First-principles data

Lu2S3 (lutetium sulfide) [R-3c], (0001) face, 12.0-Å-thick slab by r2SCAN → calculated band gap 2.7 eV [experiment: bulk Lu2S3 (R-3c): band gap 3.2 eV]
Mg4ZrGeO8 [I-4] by PBEsol → density 3.563 g/cm³, mean distance to the nearest neighbour 1.885 Å, lattice constant a 7.224 Å, lattice constant c 6.950 Å, mean distance from Ge to its 4 nearest neighbours 1.784 Å, mean distance from Zr to its 4 nearest neighbours 1.955 Å
Ti4Al2CN (10-10) [P-3m1], 5.2-Å-thick slab by PBEsol → surface energy 2.6 J/m2
HfZr3C2N2 [Cm], sulfur on the nitrogen site (SN) (next to 1 Hf and 5 Zr), 25% S substitution by PBE → lattice constant a 11.07 Å, lattice constant b 3.339 Å, lattice constant c 5.791 Å, mean distance from the doped site to its 6 nearest neighbours 2.496 Å, change in volume per atom 5.541 %
Al3PAs2 [P3m1] by HSEsol → calculated band gap 2.0 eV
periclase (magnesium oxide), (001) face, 8.4-Å-thick slab by r2SCAN → surface energy 1.1 J/m2 [experiment: surface energy 1.2 J/m² ((001) face, extrapolated to 0 K, cleavage or contact angle)]
defect stannite zinc indium selenide [I-42m], silicon on the indium site (SiIn), 25% Si substitution by r2SCAN → calculated widest gap near the Fermi level 0.898 eV, calculated gap between filled and empty levels 0.000 eV [experiment: ZnIn2Se4 (I-42m): band gap 2.0 eV (film, 295 K, optical absorption)]
GaBBi2 [P3m1] by PBE → density of states within about 0.4 eV of the Fermi level 0.232 states/eV per atom